## Tl3In2F7 [Amm2, #38]
DFT (r2SCAN) results
net magnetization: 0.00 μ_B/atom

## potassium tribromide [R-3m, #166]
HSE06+D3 results
net magnetization: 0.00 μ_B/atom

## ZnGa4O4(PO4)2 [I-4]
DFT (r2SCAN) results
net magnetization: 0.00 μ_B/atom

## LuPd2B2C [I4/mmm]
DFT (r2SCAN) results
net magnetization: 0.00 μ_B/atom

## Li2PbSn2 [P4/mmm, #123]
DFT (r2SCAN) results
net magnetization: 0.00 μ_B/atom

## Hg3SnF6 [P-1, #2]
rev-vdW-DF2 results
net magnetization: 0.00 μ_B/atom

## K3BaSbTe [Pmmn, #59]
r2SCAN+rVV10 results
net magnetization: 0.00 μ_B/atom

## layered perovskite KSr2Nb3O10
DFT (r2SCAN) results
net magnetization: 0.00 μ_B/atom

## Si3As2PCl3 [P31m, #157]
r2SCAN+rVV10 results
net magnetization: 0.00 μ_B/atom

## GaSCl [Pmn2_1, #31]
r2SCAN+rVV10 results
net magnetization: 0.00 μ_B/atom

## chromium sulfur bromide [Pmmn, #59]
r2SCAN+rVV10 results
remark: the magnetic order is undecided
net magnetization: 1.00 μ_B/atom
measured: saturation moment per atom 0.9167 μB (orthorhombic layered van der Waals, single crystal, in a saturating field, magnetization)

## Hg3As2O2F8 [P-1]
r2SCAN+rVV10 results
net magnetization: 0.00 μ_B/atom